First-principles data

Crystal	Symmetry	System	Theory	Remark	Work function φ [eV]	measured
Rh(111) surface at 1/4 monolayer sulfur coverage	-	-	DFT-PBEsol	the added element's arrangement is assumed	5.27	-
NiAl	Pm-3m	(210) surface, outer planes as cut: Al/Ni/Al/Ni at depths of 0.0/0.6/1.3/1.9 Å	RPBE//rev-vdW-DF2	not checked against measurements	4.22	NiAl (Pm-3m): work function = 4.8 eV (single crystal, (110) face)